Task: estimate the GGA-PBEsol result for trigonal Al1 Hf2 Mg1 Ni4 (P-3m1, trigonal) ((10-10) plane strained biaxially by +0.5%).
Answer: average volume per atom 14.5 Å³ per atom

Task: estimate the r²SCAN result for trigonal Fe2 Sn1 (P-3m1, trigonal).
Answer: average volume per atom 15.0 Å³ per atom
In the lab, Fe2 Sn1 (P63/mmc) shows a volume of 13.45 Å³/atom (diffraction).

Task: estimate the MS2 result for rhombohedral Co3 Fe1 Y2 (R-3m, rhombohedral).
Answer: average volume per atom 15.3 Å³ per atom

Q: What does GGA-PBEsol give for rhombohedral La2 Ni1 O6 Zr1 (R-3, rhombohedral) (remark: not the ground state)?
A: The average volume per atom is 12.7 Å³ per atom.

Q: What does GGA-PBEsol give for β-SnS (Cmcm, orthorhombic) ((001) plane strained biaxially by +3%)?
A: The average volume per atom is 24.0 Å³ per atom.
When unstrained SnS (Pnma) is measured, the volume is 24.31 Å³/atom (diffraction).

Task: estimate the rev-vdW-DF2 result for triclinic Mo1 S1 Se3 Te2 W2 (P1, triclinic) (Cm chemical order, 17% hetero-pairs).
Answer: average volume per atom 22.1 Å³ per atom

Task: estimate the rSCAN result for trigonal Ga3 N1 P2 (P3m1, trigonal).
Answer: average volume per atom 17.5 Å³ per atom

Task: estimate the r²SCAN result for orthorhombic Hg2 Mg1 Te6 Zn3 (Pmm2, orthorhombic) (P = 1 GPa).
Answer: average volume per atom 31.0 Å³ per atom

Q: What does PET-MAD-S 1.6 (machine-learned potential) give for Zr3Sn (Cmcm)?
A: The average volume per atom is 22.2 Å³ per atom.
In the lab, Zr3Sn (Pm-3n) shows a volume of 22.31 Å³/atom (diffraction).

Task: estimate the GGA-PBEsol result for monoclinic Ge1 Pt4 Si2 Sn1 Zr4 (Pm, monoclinic) (under uniaxial strain of +1.2% in the [001] direction).
Answer: average volume per atom 19.5 Å³ per atom

Q: What does r²SCAN give for trigonal Au2 P4 Pb3 Zn2 (P-3m1, trigonal)?
A: The average volume per atom is 21.8 Å³ per atom.

Q: What does r2SCAN+D3(BJ)-ATM give for orthorhombic C3H7NO2Se (P2_12_12_1, orthorhombic)?
A: The average volume per atom is 9.6 Å³ per atom.

Task: estimate the N12 result for orthorhombic As3 Cs2 P1 Ru4 (Amm2, orthorhombic).
Answer: average volume per atom 23.5 Å³ per atom

Task: estimate the rMS-RPBEl result for tetragonal Al3 B2 N4 P1 (I-4m2, tetragonal).
Answer: average volume per atom 10.0 Å³ per atom

Q: What does GGA-PBEsol give for cubic Ga1 Sb1 (Pa-3, cubic)?
A: The average volume per atom is 26.0 Å³ per atom.

Q: What does r²SCAN give for La2NiS4 (Fmmm)?
A: The average volume per atom is 21.6 Å³ per atom.

Task: estimate the MS1 result for rhombohedral Pb5 Pt2 (R-3m, rhombohedral).
Answer: average volume per atom 26.3 Å³ per atom

Task: estimate the rigid-ion Morse (force field) result for monoclinic Al4 O8 Si1 (C2/m, monoclinic).
Answer: average volume per atom 9.2 Å³ per atom

Q: What does r2SCAN+rVV10 give for monoclinic Se4 Ti1 Zr1 (P2/m, monoclinic)?
A: The average volume per atom is 23.9 Å³ per atom.
In experiments on Se4 Ti1 Zr1 (P2/m), the volume is 23.13 Å³/atom (diffraction).

Q: What does GGA-PBEsol give for triclinic Ba7 Li2 O40 P12 Pb2 (P-1, triclinic)?
A: The average volume per atom is 14.3 Å³ per atom.
Measurements on it find a volume of 14.33 Å³/atom (296 K, diffraction).

Q: What does rMS-RPBEl give for tetragonal Cl2 I1 In1 Li2 (I-42m, tetragonal)?
A: The average volume per atom is 29.1 Å³ per atom.

Task: estimate the r²SCAN result for tetragonal Al2 Cu1 Ir2 Ni1 (P4mm, tetragonal).
Answer: average volume per atom 12.7 Å³ per atom

Task: estimate the GFN1-xTB (tight binding) result for brookite TiO2 (Pbca).
Answer: average volume per atom 9.6 Å³ per atom
Measurements on it find a volume of 10.72 Å³/atom (diffraction).

Task: estimate the HSE result for rhombohedral Al5 As1 In2 Sb6 (R3m, rhombohedral) ((0001) plane strained biaxially by -3%).
Answer: average volume per atom 28.7 Å³ per atom

Q: What does GGA-PBEsol give for hexagonal Al2 W1 (P6_422, hexagonal)?
A: The average volume per atom is 15.1 Å³ per atom.

Q: What does r²SCAN give for rhombohedral As3 Ga1 In6 P4 (R3m, rhombohedral)?
A: The average volume per atom is 26.1 Å³ per atom.

Task: estimate the SevenNet-0+D3(BJ) (machine-learned potential) result for orthorhombic F3 P1 S1 (Pnma, orthorhombic) (remark: doubtful: it relaxed to a cell whose proportions differ from the given one's by over 8%).
Answer: average volume per atom 20.0 Å³ per atom

Q: What does PET-OMat-S (machine-learned potential) give for orthorhombic Cu5 Pd2 Pt1 (Cmmm, orthorhombic)?
A: The average volume per atom is 13.3 Å³ per atom.

Q: What does r²SCAN give for tetragonal Bi4 Cs1 K2 Rb1 Sr4 (I4mm, tetragonal)?
A: The average volume per atom is 47.8 Å³ per atom.

Task: estimate the r²SCAN result for tetragonal Al1 Cd3 Pd4 (I4/mmm, tetragonal).
Answer: average volume per atom 16.3 Å³ per atom

Q: What does PET-OMAD-S (machine-learned potential) give for orthorhombic Al4 Mo2 Nb1 Pt2 (C222, orthorhombic) (P = 4 GPa)?
A: The average volume per atom is 15.0 Å³ per atom.

Task: estimate the MACE-MPA-0 (machine-learned potential) result for TlSe-type InGaSe2 (relaxed from I4cm).
Answer: average volume per atom 28.4 Å³ per atom